Simulation summary

## CrN (space group I4/mmm, #139), ε_biax = -0.5% in the (001) plane
SevenNet-l3i5 (machine-learned potential) results
elastic strain energy: 0.040 meV atom⁻¹
avg. in-plane stress (+ = tension): -0.201 GPa

## MoCrCN (space group R3m, #160)
PET-OMat-S (machine-learned potential) results
V/N: 9.6 Å³/atom

## InCuBr4 (space group P2/m, #10)
HSE03 results
calculated E_g^dir: 1.510 eV

## MgPbSeTe (space group R3m, #160)
PBE results
formation energy per atom: -0.72 eV per atom

## Li2S (space group Fm-3m, #225)
LDA results
remark: without LO-TO splitting
ω_max(Γ): 400 cm⁻¹
lab value: highest zone-centre phonon 373 cm⁻¹ (powder, Raman spectroscopy)

## Ti3ZrN4 (space group P4/mmm, #123)
GFN1-xTB (tight binding) results
V/N: 9.5 Å³/atom

## Al3Cu3Ru4 (space group C2/m, #12), ε_biax = -1.5% in the (001) plane
PET-OMAD-S (machine-learned potential) results
V/N: 12.7 Å³/atom

## HfSSe (space group P-3m1, #164), pressurized to 2 GPa
B3PW91 results
calculated electronic band gap: 1.19 eV

## Ba2OCl2 (space group Ibam, #72)
MACE-MPA-0 (machine-learned potential) results
formation energy per atom: -2.70 eV per atom

## RuO2 (space group P4_2/mnm, #136)
SevenNet-0 (machine-learned potential) results
remark: without LO-TO splitting
ω_max(Γ): 627 cm⁻¹
lab value: highest zone-centre phonon 716 cm⁻¹ (rutile, single crystal, B2g, highest of Raman-active modes only, Raman scattering)

## Ni3CoSi4 (space group Pm, #6)
GFN1-xTB (tight binding) results
V/N: 13.3 Å³/atom

## Ru5Re3 (space group Pmm2, #25)
LDA results
calculated electronic band gap: 0.00 eV

## GaIn5N6 (space group Cm, #8), under uniaxial strain of -0.8% in the [001] direction
LDA results
a-axis lattice constant: 12.67 angstrom
b-axis length: 3.441 angstrom
cell parameter along the c axis: 8.108 angstrom
mass per unit volume: 7.072 g/cm3
average distance from each atom to its closest neighbor: 2.061 angstrom
minimum distance from N to its nearest neighbors: 1.952 angstrom

## Sc2AlIn3N6 (space group P1), -1.5% biaxial strain in the (010) plane
PBE results
d_max from In to its first coordination shell: 2.219 angstrom
strain perpendicular to the (010) plane: 1.492 %

## Sn4GeSiO8 (space group P3m1)
r²SCAN+rVV10 results
calculated electronic band gap: 1.40 eV

## Sn3S4Se2 (space group Cm), -2.25% biaxial strain in the (001) plane
LDA results
remark: doubtful
electron effective mass m*: 0.31 mₑ

## GaIn3P4 (space group P-43m, #215), with the lattice vectors of In3GaAs4
PBE results
average distance from each atom to its closest neighbor: 2.581 angstrom
⟨d_NN⟩ (P site, 4-fold coordination): 2.634 angstrom

## LaCu2InO4 (space group C2/m), +2% biaxial strain in the (001) plane, other dimensions held
PBEsol results
calculated electronic band gap: 0.84 eV

## Sr4Fe3F14 (space group P-62m)
PBE+U results
formation energy per atom: -3.50 eV per atom

## Ni6Pt3Fe2Mn (space group Pmm2, #25)
MACE-MPA-0 (machine-learned potential) results
remark: without LO-TO splitting
ω_max(Γ): 256 cm⁻¹

## NaK2Cl3 (space group P-3m1, #164)
PBEsol results
remark: without LO-TO splitting
ω_max(Γ): 202 cm⁻¹

## tetragonal SnSrO3 (space group I4/mcm, #140), pressurized to 7.5 GPa
mBJ results
calculated electronic band gap: 3.60 eV
lab value: SnSrO3 (Pnma) at ambient pressure: band gap 4.1 eV

## Zr3GeO8 (space group I-42m, #121), ε_biax = +1.6% in the (001) plane
rigid-ion Morse (force field) results
elastic strain energy: 10.59 meV atom⁻¹
avg. in-plane stress (+ = tension): 9.298 GPa

## LaYS3 (space group P3m1), +2.4% uniaxial strain along [0001]
HSE06 results
calculated E_g^dir: 3.181 eV
lab value: unstrained LaYS3 (P21/m): band gap 2.0 eV (at an unstated temperature)